Simulation summary

L10 AuCu; r²SCAN; volume: 14.5 Å³ per atom [measured: volume 14.39 Å³/atom (diffraction)]
SrNiTeO6 [P312], +1.2% biaxial strain in the (0001) plane; r²SCAN; lattice constant a: 5.072 Å; lattice constant c: 5.398 Å; density: 5.107 g/cm³; mean distance to the nearest neighbour: 1.961 Å; shortest distance from Sr to its first shell of neighbours: 2.526 Å; longest distance from Sr to its first shell of neighbours: 2.526 Å
ScZrRuCo [F4̄3m, No. 216]; PBEsol+DMFT; largest lasting moment of a d shell in the paramagnet: 0.298 μB; largest instantaneous moment of a d shell: 1.461 μB; mass enhancement of the quasiparticles: 1.434
AgSc₂In [P4/mmm, No. 123], on the lattice of MgSc2In; HSE; calculated band gap: 0.00 eV
CaPb₂Cl₆ [C2/m, No. 12]; r2SCAN50; calculated band gap: 7.38 eV
LaScIn [P4/nmm, No. 129]; HSE; density of states within about 0.2 eV of the Fermi level: 1.195 states/eV per atom
V₂Cu₂C [R3̄m, No. 166], on the lattice of V2Pd2C; r2SCAN+D3(BJ)-ATM; density of states within about 0.2 eV of the Fermi level: 0.775 states/eV per atom
Pd4Si [Cmmm]; r²SCAN; formation energy: -0.48 eV per atom
Ca₃AsBr₃ [Pm3̄m, No. 221]; LDA; volume: 27.4 Å³ per atom
WTe3Se8 [R-3m]; rVV10; volume: 28.2 Å³ per atom
Sc₂InGa₃N₆ [P3̄m1, No. 164]; GGA-PBEsol; bulk modulus: 212 GPa
Ge₄Se₃S [Cm, No. 8]; GGA-PBEsol; mean electron effective mass: 0.24 electron masses
L21 ScCu₂In, -2% biaxial strain in the (001) plane; CHGNet 0.3.0 (machine-learned potential); lowest optical phonon at the zone centre (negative if imaginary): 44.44 cm⁻¹
Cu₃VO₃Te [R3m, No. 160]; LDA+U; bulk modulus: 40 GPa
half-Heusler TiPtGe [F4̄3m, No. 216], -1.6% biaxial strain in the (001) plane; HSE; calculated band gap: 1.59 eV
BaCaSeS [P1]; GGA-PBEsol (remark: doubtful); mean electron effective mass: 0.40 electron masses
SrNa₂SiTe₄ [I4̄2m, No. 121]; GGA-PBEsol (remark: without LO-TO splitting); highest zone-center phonon frequency: 343 cm⁻¹
MgZn₂HgTe₄ [Pm, No. 6]; PET-OMat-S (machine-learned potential); lowest optical phonon at the zone centre (negative if imaginary): 22.22 cm⁻¹
In₂BP₃ [I4̄m2, No. 119], -3% uniaxial strain along [001]; SOGGA; energy relative to the unstrained cell: 5.766 meV/atom; uniaxial stress, positive in tension: -2.939 GPa
Pb₂CdSn₃S₆ [C2/m, No. 12]; SevenNet-l3i5 (machine-learned potential); formation energy: -0.47 eV per atom
Na3AsS4 [Pmn21]; AM05; volume: 28.0 Å³ per atom
NaIn2ClBr2 [I4/mmm]; HSE; mean electron effective mass: 0.40 electron masses
CaTaNO2 [P4mm]; HSE; density: 6.644 g/cm³; mean distance to the nearest neighbour: 2.020 Å; lattice constant a: 3.852 Å; lattice constant c: 4.497 Å; mean distance from the Ca site to its 12 nearest neighbours: 2.890 Å
AlInGa₂N₂As₂ [Pm, No. 6]; GGA-PBEsol (remark: without LO-TO splitting); highest zone-center phonon frequency: 588 cm⁻¹
Al₃GaO₄ [P1, No. 1], -1.2% uniaxial strain along [001]; GGA-PBEsol (remark: without LO-TO splitting); highest zone-center phonon frequency: 740 cm⁻¹
SrMgSe₄ [I222, No. 23]; GGA-PBEsol; volume: 24.8 Å³ per atom
SnHfS₂Se₂ [P3m1, No. 156], on the lattice of SnPtS2Se2; HISS; calculated band gap: 1.49 eV
TaPt2 [Immm]; GGA-PBEsol (remark: without LO-TO splitting); highest zone-center phonon frequency: 173 cm⁻¹
SrAuIn₂Ge [I4mm, No. 107]; MS2 (remark: doubtful: it includes the strain energy of another functional's geometry); formation energy: -0.50 eV per atom
PdInAgCu [P4mm, No. 99], on the lattice of PdAuAgCu; HSE (remark: doubtful); mean Fermi velocity: 8.968 10⁵ m/s
Cr₂Fe₃CoGa₂C₂ [Fmmm, No. 69]; r²SCAN; density: 7.276 g/cm³; mean distance to the nearest neighbour: 2.060 Å; lattice constant a: 7.559 Å; lattice constant b: 7.597 Å; lattice constant c: 7.853 Å; mean distance from Co to its 2 nearest neighbours: 1.871 Å
AgHg₂GaTe₄ [I4̄2m, No. 121]; LDA; formation energy: -0.18 eV per atom